First-principles data

With HSE06 hybrid DFT, we obtain for PbHgF8 (space group C2/m) a computed Eg of 1.98 eV. Calculations on PNH3Br3 (space group P-1) with r2SCAN+D4 yield a formation enthalpy of -0.42 eV per atom. Calculations on SrBe2As2 (space group P-3m1) with GGA-PBE yield a density of 4.41 g cm⁻³ and a cohesive energy per atom of 3.58 eV per atom. With r2SCAN meta-GGA, we obtain for orthorhombic Hf6Ta7B16 (space group Imm2) a mean atomic volume of 11.1 Å³/atom. Calculations on Eu2AlF7 (space group C2/m) with GGA-PBE yield a density of 5.24 g cm⁻³, a signed distance to the hull of all other phases (positive above) of 11 meV/atom and a cohesive energy per atom of 5.21 eV per atom. Calculations on monoclinic AgCrF3 (space group C2/c) with r2SCAN+U yield an energy advantage of parallel spin alignment over the best alternative arrangement of -9 meV per magnetic atom. With GGA-PBE, we obtain for tetragonal KAg2VSe4 (space group I-42m) a magnetic moment of 0.00 μB/atom. Calculations on monoclinic Pb2O(SO4) (space group C2/m) with r2SCAN meta-GGA yield an electronic contribution to the dielectric constant from r2SCAN of 3.81. Calculations on orthorhombic Mn2O3 (space group Pmma) with r2SCAN meta-GGA yield a bulk modulus B0 of 190 GPa. As measured, Mn2O3 (Ia-3) has a bulk modulus of 169.1 GPa (powder, synchrotron X-ray diffraction in a diamond anvil cell). With r2SCANh, we obtain for tetragonal CaLaH5 (space group P4/mmm) a magnetic moment of 0.00 μB/atom. Calculations on FeAuF6 (space group R-3) with r2SCAN+U yield a mean atomic volume of 13.4 Å³/atom. With r2SCAN meta-GGA, we obtain for CuMn2Te4 (space group Fd-3m) a mean atomic volume of 25.8 Å³/atom. With r2SCAN meta-GGA, we obtain for tetragonal Hg2CoSe3 (space group P-4m2) a formation enthalpy of -0.25 eV per atom. With HSE06 hybrid DFT, we obtain for triclinic Cs2Tl4SbF9 (space group P1) a computed Eg of 4.23 eV. Calculations on orthorhombic YCuGeS3 (space group Cmcm) with HSE06 hybrid DFT yield a magnetic moment of 0.00 μB/atom. With r2SCAN meta-GGA, we obtain for LuAgH2 (space group P4mm) a density of 9.09 g cm⁻³ and a cohesive energy per atom of 3.23 eV per atom. Calculations on orthorhombic MnTaN2 (space group Cmcm) with r2SCAN meta-GGA yield a formation enthalpy of -0.93 eV per atom. Calculations on cubic Cs2HgNiBr6 (space group Fm-3m) with r2SCAN+rVV10 yield a formation enthalpy of -1.20 eV per atom. With r2SCAN meta-GGA, we obtain for orthorhombic PbCO3 (space group P212121) a density of 5.39 g cm⁻³, a signed distance to the hull of all other phases (positive above) of 47 meV/atom and a cohesive energy per atom of 5.24 eV per atom. When PbCO3 (Pnma) is measured, the cohesive energy is 2358.3 kJ/mol (298.15 K, atomisation enthalpy at 298 K). When PbCO3 (cerussite, Pnma) is measured, the density is 6.6 g/cm³ (298 K). Calculations on orthorhombic YScO3 (space group Pnma) with an optimally tuned hybrid with spin-orbit coupling yield a computed Eg of 7.10 eV. When YScO3 (amorphous) is measured, the band gap is 6.0 eV (film). Calculations on cubic Lu2MnSe4 (space group Fd-3m) with GGA-PBE yield a formation enthalpy of -1.40 eV per atom. Calculations on tetragonal ordered ZnTe0.75Se0.25 (space group P-4m2) with r2SCAN+rVV10 yield a mean atomic volume of 26.6 Å³/atom. Calculations on tetragonal KAlF4 (space group P4/mbm) with r2SCAN+rVV10 yield a density of 3.09 g cm⁻³, a signed distance to the hull of all other phases (positive above) of -17 meV/atom and a cohesive energy per atom of 5.06 eV per atom. With GGA-PBE, we obtain for tetragonal Sr3SiO5 (space group I4/mcm) a mean atomic volume of 14.6 Å³/atom. Measurements on Sr3SiO5 (P4/ncc) find a volume of 14.32 Å³/atom (diffraction).